crystal & space group & case & method & remark & bulk modulus B [GPa] & measured \\
\hline
PtMoSi & Cmmm & - & SevenNet-l3i5 (machine-learned potential) & doubtful: it relaxed to a cell whose proportions differ from the given one's by over 8% & 220 & - \\
NbLaO$_{4}$ & I4$_{1}$/amd & - & hybrid DFT (HSE06) & - & 117 & NbLaO4 (C2/c): bulk modulus = 111 GPa \\
MoTa$_{4}$ & R-3m & - & EAM (force field) & - & 203 & - \\
Au2CuBi & P4/mmm & - & PET-MAD-S 1.6 (machine-learned potential) & - & 109 & - \\
ZnAl2GeO6 & R3 & - & SevenNet-l3i5+D3(BJ) (machine-learned potential) & - & 206 & - \\
AuNb$_{8}$ & I4/mmm & - & GFN1-xTB (tight binding) & - & 112 & - \\
Sn$_{2}$InNi$_{3}$ & P6/mmm & - & DFT-PBEsol & - & 127 & - \\
RuLaSi$_{2}$ & Cmcm & - & DFT (r2SCAN) & - & 117 & - \\
InAl$_{3}$S$_{4}$F$_{4}$ & P3m1 & - & HSE06+D3 & - & 38 & - \\
Fe$_{3}$YCa$_{2}$O$_{8}$ & P4/mmm & - & PET-OMat-S (machine-learned potential) & - & 131 & - \\
Hg$_{2}$Cd$_{3}$Se$_{4}$Te & R3m & - & Stillinger-Weber (force field) & - & 50 & - \\
Cd$_{5}$MgS$_{6}$ & C222 & - & DFT-PBEsol & - & 61 & - \\
La2Ti2HfZrPt4 & C222 & - & DFT-PBEsol & - & 129 & - \\
Pd$_{3}$ScB & Pm-3m & - & HISS & - & 168 & - \\
Al$_{3}$Ni$_{2}$Mn & P4/mmm & - & PET-OMat-S (machine-learned potential) & - & 154 & - \\
Fe$_{2}$VCSn & P4/mmm & - & DFT-PBEsol & not the ground state & 165 & - \\
Al$_{3}$In$_{2}$As$_{4}$P & I-4m2 & - & PET-MAD-S 1.6 (machine-learned potential) & - & 65 & - \\
Co8Pd3 & C2/m & - & SevenNet-0 (machine-learned potential) & - & 172 & - \\
Cd$_{3}$SbCl$_{3}$ & Pm-3m & - & PET-OMat-S (machine-learned potential) & - & 39 & - \\
CO$_{2}$ & P4$_{2}$/mnm & started as P42/mnm & r2SCAN+rVV10 & - & 11 & CO2 (Pa-3): bulk modulus = 8 GPa (from measured speeds of sound) \\
SrCa3O12 & C2 & - & SevenNet-l3i5 (machine-learned potential) & - & 67 & - \\
Hf5Cd3 & P4/mmm & - & PET-OMat-S (machine-learned potential) & - & 84 & - \\
SrRhBr6 & R-3m & - & SevenNet-0 (machine-learned potential) & - & 13 & - \\
BiCdBaF & P4/nmm & - & DFT (r2SCAN) & - & 40 & - \\